Simulation summary

We ran GGA-PBEsol on Y2NiAl4Si2 in I4/mmm and found that its density of states within about 0.2 eV of the Fermi level is 0.350 states/eV per atom.
When orthorhombic LuOPV in Pmma, #51 (+1% isotropic strain within the (100) plane) is calculated with GGA-PBEsol, the volume is 16.4 Å³/atom.
We ran GGA-PBEsol on rhombohedral InF3 (indium fluoride) in R-3c, #167 (constrained to the IrF3 lattice) and found that its mean distance to the nearest neighbour is 2.044 Å and its mean distance from the In site to its 6 nearest neighbours is 2.044 Å.
We ran r²SCAN on tetragonal Mn4Co3Ni intermetallic in P4/mmm, #123 and found that its volume is 11.7 Å³/atom.
We ran HSE on orthorhombic PbCd2SnSe4 (lead cadmium tin selenide) in Pmm2, #25 and found that its theoretical band gap is 0.35 eV.
When Ca2Bi2S7 in Imma is calculated with MACE-MPA-0 (machine-learned potential), the lowest optical phonon at the zone centre (negative if imaginary) is -122.5 cm⁻¹.
We ran PET-OMat-S (machine-learned potential) on BaVMnP2 in I-4m2 and found that its shear modulus (Hill average) is 39.86 GPa, its Young's modulus (Hill average) is 96.50 GPa, its elastic constant C11 is 96.06 GPa, its elastic constant C12 is 25.71 GPa, its elastic constant C13 is 38.60 GPa and its elastic constant C33 is 104.5 GPa.
We ran HSEsol on tetragonal Br6K2Si in I4/m, #87 and found that its mean electron mass is 0.49 m_e.
When rhombohedral BiHg2O6Sb in R-3, #148 is calculated with GGA-PBEsol, the energy of formation is -1.00 eV/atom.
When cubic Cs2F6Si in Fm-3m, #225 (constrained to the Cs2GeF6 lattice) is calculated with HISS, the theoretical smallest direct gap is 10.28 eV.
We ran r²SCAN on hexagonal Eu in P63/mmc, #194 and found that its net moment is 8.05 μB/atom.
We ran GGA-PBEsol on CuInTe2 in I-42d (-1.5% uniaxial strain along [001]) and found that its volume is 29.5 Å³/atom. As measured, unstrained CuInTe2 (I-42d) has a volume of 29.33 Å³/atom (diffraction).
When monoclinic Cl6Ge2Pb in C2/m, #12 is calculated with r²SCAN, the mean electron mass is 0.54 m_e.
We ran PET-OMAD-S (machine-learned potential) on trigonal Al4AsBi5Ga2 in P3m1, #156 (constrained to the Ga2Al4AsSb5 lattice) and found that its shear modulus (Hill average) is 18.50 GPa, its Young's modulus (Hill average) is 50.48 GPa, its elastic constant C11 is 89.56 GPa, its elastic constant C12 is 49.83 GPa, its elastic constant C13 is 44.50 GPa and its elastic constant C33 is 102.5 GPa.
When monoclinic GeMo3Si5 in C2, #5 is calculated with GGA-PBEsol, the lowest optical phonon at the zone centre (negative if imaginary) is 166.4 cm⁻¹.
We ran r²SCAN on NaLiZnTe2 in P3m1 and found that its theoretical smallest direct gap is 1.410 eV.
When triclinic C5H9NO3S in P1, #1 is calculated with r²SCAN+D3(BJ), the mean electron mass is 3.24 m_e.
We ran rVV10 on C12O12Ru4S4 in I-43m (at 1.5 GPa) (remark: doubtful) and found that its hole mass (harmonic mean over directions) is 4.639 m_e.
When Pt4Ni5 in I4/mmm (+0.8% biaxial strain in the (001) plane) is calculated with BEEF-vdW, the density of states within about 0.2 eV of the Fermi level is 1.561 states/eV per atom, the spin polarisation near the Fermi level is -58.11 % and the largest spin moment on one atom is 0.768 μB.
When CrPt2Al in P4/mmm (on the lattice of CrPt2Ga) is calculated with r²SCAN, the net moment is 0.00 μB/atom.
When rhombohedral O12Sb6W in R-3, #148 is calculated with LAK, the theoretical band gap is 2.98 eV.
When Cu4Ag2Al9 in P-1 is calculated with SCAN+rVV10 (remark: doubtful: it includes the strain energy of another functional's geometry), the energy relative to the C2 order is -0.245 meV/atom.
We ran HSE on orthorhombic TiGe3 (titanium germanide) in Cmcm, #63 and found that its density of states within about 0.2 eV of the Fermi level is 0.250 states/eV per atom.
When orthorhombic Pt2NiZn intermetallic in Pmmm, #47 (ISPIN = 1) is calculated with LDA, the density of states within about 0.4 eV of the Fermi level is 1.339 states/eV per atom.